At the PET-OMAD-S (machine-learned potential) level, rhombohedral Ni$_{3}$C (+2% biaxial strain in the (10-10) plane) shows a min. optical phonon freq. at Γ (imag. as negative) of 131.1 1/cm.
At the r2SCAN level, KGaSnSeS$_{3}$ in #1 shows a min. optical phonon freq. at Γ (imag. as negative) of 61.32 1/cm.
According to PBEsol, Sc$_{3}$CoIn$_{2}$ in #123 (+1.2% biaxial strain in the (110) plane) has a cell parameter a of 3.205 angstrom, a unit-cell parameter c of 11.44 angstrom, a ρ$_{calc}$ of 5.985 g/cm^3, a mean nearest-neighbour distance of 2.877 angstrom, a smallest first-neighbour distance of cobalt of 2.692 angstrom and a maximum distance from Co to its first-shell neighbors of 2.732 angstrom.
At the PBEsol level, LuAu$_{5}$ in #216 (remark: without LO-TO splitting) shows a top zone-centre optical mode of 246 1/cm.
According to LDA, Co$_{4}$Cu$_{5}$ in #139 (remark: doubtful: it includes the strain energy of another functional's geometry) has a formation energy per atom of 0.14 eV per atom.
At the SG4 level, CaMg$_{5}$P$_{4}$ in #164 shows an elastic Debye temperature θ$_{D}$ of 480.6 K.
According to PBEsol, NaPbIrH6 in P3m1 (remark: without LO-TO splitting) has a top zone-centre optical mode of 2019 1/cm.
According to r2SCAN, WMoRu$_{3}$Rh$_{3}$ in #38 has an average volume per atom of 14.0 Å3/atom.
At the r2SCAN level, VRuPtPd in #47 (on the lattice of TaRuPtPd) (remark: without LO-TO splitting) shows a top zone-centre optical mode of 196 1/cm.
At the rVV10 level, V3S3SeTe2 in Cm shows an average volume per atom of 21.4 Å3/atom.
According to DD-RSH-CAM, BaAlGaSe$_{4}$ in #40 has a theoretical min. direct gap of 4.104 eV.
According to PBEsol, Na$_{2}$YAsO$_{4}$ in #10 (remark: without LO-TO splitting) has a top zone-centre optical mode of 507 1/cm.
At the rVV10 level, Ti$_{2}$Sn$_{2}$PtS$_{10}$ in #164 shows a Hill shear modulus of 24.24 GPa, a Young's modulus (Voigt–Reuss–Hill average) of 60.90 GPa, a stiffness matrix element C11 of 135.6 GPa, a stiffness matrix element C12 of 37.46 GPa and a stiffness matrix element C13 of 16.68 GPa.
According to PBEsol, Al$_{2}$In$_{2}$PAs$_{3}$ in #12 (+3.6% biaxial strain in the (001) plane) has a maximum distance from As to its first-shell neighbors of 2.954 angstrom and an out-of-plane strain normal to (001) of -2.514 %.
According to r²SCAN+D3(BJ), Cs$_{2}$SnCl$_{4}$Br$_{2}$ in #12 (remark: without LO-TO splitting) has a top zone-centre optical mode of 288 1/cm.
According to PBEsol, Cu$_{2}$CdIn$_{2}$Se$_{3}$S$_{2}$ in #8 has a min. optical phonon freq. at Γ (imag. as negative) of 36.31 1/cm.
At the PBEsol level, Ta$_{2}$VCrCo$_{2}$ in #12 (remark: without LO-TO splitting) shows a top zone-centre optical mode of 348 1/cm.
At the PET-OMat-S (machine-learned potential) level, Cu$_{3}$Si$_{4}$ in #139 shows a min. optical phonon freq. at Γ (imag. as negative) of 27.57 1/cm.
At the HSE06 level, Sc$_{2}$Ga in #139 shows a bulk modulus K of 72 GPa.
According to PBEsol0, ZrO$_{2}$ in #137 (+3% shear strain between [100] and [001]) has a theoretical bandgap energy of 6.41 eV. When unstrained ZrO2 (tetragonal, P42/nmc) is measured, the band gap is 5.8 eV.
At the r2SCAN level, BeGaAlTe$_{4}$ in #82 (-0.8% biaxial strain in the (001) plane) shows an average volume per atom of 28.8 Å3/atom.
At the MACE-MPA-0 (machine-learned potential) level, AgTaO3 in R-3c shows an average volume per atom of 12.5 Å3/atom. When AgTaO3 (R3c) is measured, the volume is 12.10 Å³/atom (diffraction).
At the PBEsol level, Hf$_{8}$Rh$_{2}$AgAu in #139 (-3% biaxial strain in the (110) plane) shows a D(E) averaged from about 0.4 eV below to about 0.4 eV above E$_{F}$ of 0.607 states/eV per atom, an energy relative to the unstrained structure of 23.25 meV per atom and an average in-plane stress (tensile positive) of -6.571 GPa.
According to r2SCAN, ZrNb$_{2}$AlC$_{2}$ in #194 has a D(E) averaged from about 0.4 eV below to about 0.4 eV above E$_{F}$ of 0.286 states/eV per atom.
According to LDA, ZrTi2CdIn2 in I4/mmm has an average volume per atom of 18.7 Å3/atom.
According to vdW-DF2, NiWO4 in P2/c (+1.5% biaxial strain in the (100) plane) (remark: not the ground state) has a theoretical bandgap energy of 0.80 eV. Experimentally, unstrained NiWO4 (wolframite, P2/c) has a band gap of 2.97 eV.
At the ωB97X level, Hg$_{3}$Ga$_{3}$Te$_{2}$SeI$_{3}$ in #157 shows a theoretical bandgap energy of 5.57 eV.
According to HSE06, LuZrGe4 in Pm has an average volume per atom of 19.1 Å3/atom.
According to HSE06, Pb$_{3}$SnSe$_{3}$Te in #160 (-1% biaxial strain in the (0001) plane) has a theoretical bandgap energy of 0.68 eV.
According to mTASK, LaThN2I in P21/m (at 1 GPa) has a theoretical bandgap energy of 3.64 eV.
According to EV93, MgAsPN4 in Cc has a mean electronic dielectric constant ε$_{∞}$ of 4.244 and an orientationally averaged refractive index in the long-wavelength limit of 2.060.
According to r2SCAN, Ru$_{2}$TaNbN$_{4}$ in #156 (on the lattice of Ti2TaNbN4) has a D(E) averaged from about 0.2 eV below to about 0.2 eV above E$_{F}$ of 0.479 states/eV per atom.